Computed values

Formula	Symmetry	Case	Functional	Bulk elastic modulus [GPa]	expt.
spinel V2MgO4	Fd-3m	-	PBE	170	-
NdLiS2	R-3m	-	PBE	44	-
potassium hexaiodoplatinate	Fm-3m	-	r²SCAN+rVV10	17	-
MgAgAs-type SnAuSc	-	-	r²SCAN+rVV10	105	-
Pt4B3	C2/m	-	r²SCAN	260	-
Ir2Ni	P4/mmm	-	r²SCAN	324	-
orthorhombic perovskite barium metaplumbate	-	-	PBE	97	-
CrCo2S6	Pnnm	-	PBE	118	-
cadmium cyanamide	R-3m	-	r²SCAN	99	-
SnAuPdLaGe	P4/nmm	-	r²SCAN	98	-
La2Cu4O7	C2/m	-	r²SCAN+rVV10	63	-
NiFeSi2	P2_1	-	r²SCAN	204	-
terbium trihydride	Fm-3m	-	PBE	97	TbH3 (P-3c1): bulk modulus 81 GPa (compression without pressure medium)
PtRhGe	P-62m	-	r²SCAN	208	-
Na4SiS4	P-43m	-	PBE	23	-
RuSb2Te	P-1	-	r²SCAN	97	-
NiZr2C2	I4/mmm	-	r²SCAN	196	-
LaCu3Fe4O12	Im-3	-	r²SCAN+U	206	bulk modulus 133 GPa (volume against hydrostatic pressure)
Ga2NiCoZrSc	Pmn2_1	treated as non-magnetic	PBE	127	-
Os3YNdSi3	P4/nmm	-	r²SCAN	115	-
MnSn2O6	P42/mnm	-	PBE	186	-
CoPdP	P4/nmm	-	r²SCAN	198	-
Zr2ZnGa7	Imm2	no spin	PBE	84	-
AlCdLu	P-3m1	-	r²SCAN	71	-